First-principles data

r2SCAN+rVV10 run on Ba3In2As4 in C2/m, at 300 K finished: lattice thermal conductivity (a) = 0.92 W/(m K), lattice thermal conductivity (b) = 2.5 W/(m K), lattice thermal conductivity (c) = 0.97 W/(m K)
r2SCAN meta-GGA run on La2MgTiO6 in R-3 (remark: has imaginary modes; without LO-TO splitting) finished: top optical phonon = 729 cm-1; vs expt.: La2MgTiO6 (P21/c): highest zone-centre phonon = 722.2 cm⁻¹ (powder, Raman)
r2SCAN and r2SCAN+rVV10 run on La2MgTe4 in I-42d (remark: has imaginary modes) finished: electronic permittivity = 10.1, refractive index = 3.18, birefringence = 0.011, reflectance below the gap = 0.272, electronic polarisability = 39.5 Å³ per formula unit, highest polar longitudinal frequency = 214 cm-1
r2SCAN+SOC run on Ba3Sc2O5S in P4/mmm, CB electrons finished: Seebeck coefficient at 900 K (doping 1e+18 per cm³) = -613 μV/K, Seebeck coefficient at 900 K (doping 1e+19 per cm³) = -416 μV/K, Seebeck coefficient at 900 K (doping 1e+20 per cm³) = -229 μV/K, Seebeck coefficient at 900 K (doping 1e+21 per cm³) = -83 μV/K